DFT results

PBE gives Ag2AlGaSe4 in I-4 (remark: doubtful) a mean electronic relative permittivity of 8.320.
PBE predicts that niningerite (MgS) (pressurized to 10 GPa) has a mean electronic relative permittivity of 5.399, a long-wavelength refractive index (mean over directions) of 2.324 and a birefringence (extraordinary less ordinary index) of 0.000. Experiment gives MgS (Fm-3m) at ambient pressure a refractive index of 2.271 (at 589 nm, 298 K). Experiment gives MgS (rock-salt, Fm-3m) at ambient pressure an electronic permittivity of 5.11.
PBE gives KTaO3 in Pm-3m (-1.5% uniaxial strain along [111]) a mean electronic relative permittivity of 5.489, a long-wavelength refractive index (mean over directions) of 2.343 and a birefringence (extraordinary less ordinary index) of -0.015. Measurements on unstrained KTaO3 (Pm-3m) find an electronic permittivity of 4.3 (single crystal, infrared reflectivity). Measurements on unstrained KTaO3 (cubic, Pm-3m) find a refractive index of 2.24 (single crystal, at 623 nm).
PBE predicts that LiBiO3 in R-3 (remark: doubtful) has a mean electronic relative permittivity of 5.067 and a long-wavelength refractive index (mean over directions) of 2.251.